DFT results

Compound & Space group & System & Theory & Remark & Result & lab value \\
\hline
Au1 O1 S1 Y1 & Cmme & - & GW (G₀W₀@HSE06) & - & calculated direct band gap 0.836 eV & - \\
4H-germanium & P6$_{3}$/mmc & - & r²SCAN & - & calculated direct band gap 0.244 eV & - \\
Br1 Cl3 W1 & C2/m & under an applied pressure of 0.5 GPa & HSE06+D3 & doubtful & calculated direct band gap 1.361 eV & - \\
Cu2ZnSiS2Se2 & Fmm2 & at 8 GPa & evGW0@r2SCAN & - & calculated direct band gap 2.184 eV & - \\
Ag2 Ba1 S2 Se1 Te1 Ti1 & P1 & - & LDA & - & calculated direct band gap 1.023 eV & - \\
anatase titanium dioxide & I4$_{1}$/amd & - & vdW-DF-C09 & - & calculated direct band gap 2.422 eV & smallest direct gap 3.98 eV (anatase, experiment quoted from earlier work) \\
InAl5Sb6 & Pm & +1% biaxial strain in the (001) plane, other dimensions held & PBEsol & - & calculated direct band gap 0.938 eV & - \\
scheelite SrWO4 & I41/a & +3% shear strain between [001] and [100] & mBJ & - & calculated direct band gap 5.391 eV & - \\
Cd1 S1 Se5 Zn5 & P3m1 & uniaxial [11$\bar{2}$0] strain of -2.4% & HSE06 & - & calculated direct band gap 2.220 eV & - \\
wolframite-type scandium tantalate & - & - & PBEsol & - & calculated direct band gap 4.076 eV & - \\
In2GaP2As & Cm & - & HSE06 & - & calculated direct band gap 1.198 eV; directionally averaged hole effective mass (harmonic mean) 0.171 m0 & - \\
Cd3 S3 Te2 Zn2 & R3m & - & HSE06 & - & calculated direct band gap 0.743 eV & - \\
stannite-type CuMn$_{2}$InSe$_{4}$ & - & uniaxial [110] strain of +1% & HSE06 & - & calculated direct band gap 1.873 eV; directionally averaged hole effective mass (harmonic mean) 0.721 m0; largest single-site spin moment (m$_{max}$) 4.514 μB; strain energy E$_{s}$ 0.423 meV/atom; uniaxial stress (tension positive) 0.519 GPa & - \\
Br1 Ca1 O6 Rh1 & P312 & -2.4% (0001) biaxial strain & HSE06 & - & calculated direct band gap 2.988 eV; strain energy E$_{s}$ 17.68 meV/atom; mean biaxial stress (tension positive) -9.397 GPa & - \\
ZrSiS4 & I41/amd & at 1 GPa & PBEsol0 & - & calculated direct band gap 3.382 eV & - \\
Br4 C4 S3 & P$\bar{1}$ & under an applied pressure of 2 GPa & DD-r2SCANH & - & calculated direct band gap 3.194 eV & - \\
K2S3 & Cmc21 & +2.4% uniaxial strain along [100] & evGW0@r2SCAN & - & calculated direct band gap 3.497 eV & - \\
Be1 Hg3 S4 & P$\bar{4}$3m & +1.2% (001) biaxial strain & vdW-DF3-opt1 & - & calculated direct band gap 0.390 eV & - \\
Ca5 Mg1 S1 Te5 & Cm & - & SCAN & - & calculated direct band gap 2.527 eV & - \\
Ca6 Mo1 O12 W1 & R$\bar{3}$ & uniaxial [11$\bar{2}$0] strain of +1% & r²SCAN & - & calculated direct band gap 3.115 eV & - \\
As1 B1 Ca1 O5 & P3$_{1}$21 & using the CaBPO$_{5}$ cell parameters & PBEsol & - & calculated direct band gap 3.083 eV & - \\
Co1 Ni1 Si3 V1 & R3m & uniaxial [1$\bar{1}$00] strain of +1.5% & HSE06 & - & calculated direct band gap 1.301 eV; median photon energy hν for optical transitions 3.027 eV & - \\
As2 Cs5 Cu1 & R$\bar{3}$m & - & HSE12s & - & calculated direct band gap 1.867 eV & - \\
In3Al2PSb4 & Cm & +3% shear strain between [010] and [001] & r²SCAN & - & calculated direct band gap 0.563 eV & - \\
Au1 O6 Sc1 Sr2 & Fm$\bar{3}$m & under an applied pressure of 3 GPa & PBEsol0 & - & calculated direct band gap 4.019 eV & - \\
K2Al2IBr5 & P1 & on the lattice of K2In2IBr5 & GW (G₀W₀@HSE06) & - & calculated direct band gap 3.564 eV & - \\
NaGaCl3Br & Cm & - & PBE0 & - & calculated direct band gap 6.090 eV & - \\
Ba4 F10 Sn1 & I4/m & - & SCAN & - & calculated direct band gap 5.290 eV & - \\
Mo3Se5Te & Cm & - & HSE06+D3(BJ) & - & calculated direct band gap 1.848 eV & - \\
Cd1 Pb2 S6 Sn3 & C2/m & - & N12-SX & - & calculated direct band gap 0.905 eV; median photon energy hν for optical transitions 3.172 eV & - \\
SiF4 & C2/c & - & PBEsol+D3(BJ) & - & calculated direct band gap 7.926 eV & - \\
Br1 Cu1 S1 Sr1 & P4/nmm & - & HSE06 & - & calculated direct band gap 2.042 eV & - \\